Calculated properties

formula, space group, system, functional, remark, result, expt.
Ba4SrTe5, R-3m, -, PBEsol, -, lowest optical-branch frequency at the BZ center (negative for an imaginary mode) 36.15 cm-1; one-third of the trace of the high-frequency dielectric tensor 6.272; zero-frequency electronic refractive index (directional average) 2.504, -
tetragonal BeSiN2, I-42d, -, r2SCAN, -, formation enthalpy -1.4 eV atom⁻¹, -
CdCN2, I-42d, -, AM05, -, theoretical bandgap 2.6 eV, -
tetragonal La2Rh4NiPdB2, I4/mmm, "ε_[001] = -3%, uniaxial", PBEsol, -, volume per atom 15 Å³ per atom, -
CoGaSn, F-43m, -, r2SCAN, -, EPC constant λ 0.505; electron mean free path (EMFP) at 300 K 6.145 nm, -
tetragonal ordered Cs0.5Na0.5Cl, P4/nmm, -, r2SCAN, doubtful, directional harmonic mean hole mass ⟨1/mh*⟩⁻¹ 1.983 m_0, -
tetragonal Co-Pt-Ni compound Co2PtNi, I4/mmm, "(100) biaxial strain, ε = -1%", PET-OMat-S (machine-learned potential), -, lowest optical-branch frequency at the BZ center (negative for an imaginary mode) 155.4 cm-1, -
tetragonal Pd-Pt-Sn compound Pd2PtSn, P4/mmm, -, LAK, -, volume per atom 17 Å³ per atom, -
monoclinic strontium silver oxide SrAgO2, C2/m, -, r2SCAN, -, minimum first-shell distance around Ag 2.052 Å; largest Ag–ligand distance in the first coordination shell 2.091 Å, -
hexagonal Ni-In-Sn compound Ni6InSn, P-6m2, -, r2SCAN, -, lattice parameter a 5.263 Å; cell length c 4.189 Å; density 9.677 g cm⁻³; mean distance to the closest neighbouring atom 2.528 Å, -
tetragonal Ta-Rh-Pt-Zn compound TaRhPtZn, I-4m2, -, optB86b-vdW, -, formation enthalpy -0.6 eV atom⁻¹, -
hexagonal Nb4AuSiC2, P-6m2, -, HSE06, -, mean density of states in a window of roughly ±0.2 eV centred on EF 0.338 states/eV per atom, -
tetragonal Hf-Pt-Ag compound Hf4PtAg, P4/mmm, -, HSE06, -, compression modulus 133 GPa, -
trigonal Zn-Zr compound ZnZr, P-3m1, -, HSE06, -, volume per atom 20 Å³ per atom, ZnZr (Pm-3m): volume = 18.56 Å³/atom (diffraction)
rhombohedral ordered In0.5Al0.5Bi, R3m, using the InAlSb2 cell parameters, r2SCAN, without LO-TO splitting, highest-frequency Γ mode without LO–TO splitting 317 cm-1, -
orthorhombic zinc lead oxide Zn2PbO4, Cmmm, -, MACE-MPA-0 (machine-learned potential), -, volume per atom 13 Å³ per atom, -
hexagonal Ru4SnN2O, P-6m2, -, OFR2, -, mean density of states in a window of roughly ±0.2 eV centred on EF 0.950 states/eV per atom, -
orthorhombic Pt-Cu-Al compound PtCu2Al4, Cmmm, -, PET-OMAD-S (machine-learned potential), -, Hill-averaged shear modulus GH 55.28 GPa; isotropic Young's modulus in the Voigt–Reuss–Hill (VRH) scheme 144.3 GPa; Poisson's ratio νH in the Hill approximation 0.305; polycrystalline P-wave velocity 5.292 km/s; aggregate shear-wave velocity VS 2.804 km/s; θD^el 382.5 K, -
rhombohedral La-Ni-Cu compound LaNiCu2, R3m, -, WC, -, formation enthalpy -0.1 eV atom⁻¹, -
hexagonal Y-Co-Al-Sn compound Y3CoAl3Sn2, P-62m, -, HSE12s, -, lowest optical-branch frequency at the BZ center (negative for an imaginary mode) 111.3 cm-1, -
tetragonal Sr4Sb2O, I4mm, -, r2SCAN, without LO-TO splitting, highest-frequency Γ mode without LO–TO splitting 296 cm-1, -
cubic indium manganese magnesium fluoride In2MnMgF6, Fm-3m, -, OFR2, doubtful: it includes the strain energy of another functional's geometry, formation enthalpy -2.4 eV atom⁻¹, -
monoclinic Y-Lu-Co compound YLuCo2, Pm, -, PBEsol, -, mean density of states in a window of roughly ±0.4 eV centred on EF 1.116 states/eV per atom; highest Gamma-point phonon wavenumber of the calculated cell 272.3 cm-1; enthalpy of mixing ΔH_mix from the Cmcm end members YCo and LuCo 2.664 meV/atom, -
tetragonal Sb2O2Se, I4/mmm, -, r2SCAN, -, volume per atom 17 Å³ per atom, -
hexagonal hafnium telluride HfTe, P-6m2, at 2 gigapascals, HSE06, -, mean density of states in a window of roughly ±0.2 eV centred on EF 0.084 states/eV per atom, -
cubic Zr-Sn compound Zr3Sn, Pm-3m, -, PBEsol, -, mean density of states in a window of roughly ±0.4 eV centred on EF 1.227 states/eV per atom; highest Gamma-point phonon wavenumber of the calculated cell 206.7 cm-1, -
tetragonal ordered YSc0.5In0.5N2, P4/mmm, "(001) biaxial strain, ε = -1.5%", MACE-MPA-0 (machine-learned potential), -, lowest optical-branch frequency at the BZ center (negative for an imaginary mode) -217.2 cm-1, -
tetragonal lithium cadmium tin sulfide Li2CdSnS4, I-42m, -, LDA, -, "theoretical direct gap Eg,dir 1.704 eV", "Li2CdSnS4 (orthorhombic, Pmn21): band gap = 3.26 eV"
FeB-type HfSi, Pnma, [010]–[100] shear strain: +1.12%, PBEsol, without LO-TO splitting, highest-frequency Γ mode without LO–TO splitting 412 cm-1, -
Au2PdCuIn2, C2, -, r2SCAN, -, formation enthalpy -0.2 eV atom⁻¹, -
SrSnO2, Pmmn, -, r2SCAN+rVV10, -, directional harmonic mean hole mass ⟨1/mh*⟩⁻¹ 1.560 m_0, -
PtNiCuAl3, P3m1, -, r2SCAN, -, lattice parameter a 4.187 Å; cell length c 5.155 Å; density 8.451 g cm⁻³; mean distance to the closest neighbouring atom 2.518 Å; minimum first-shell distance around Pt 2.555 Å; largest Pt–ligand distance in the first coordination shell 2.600 Å, -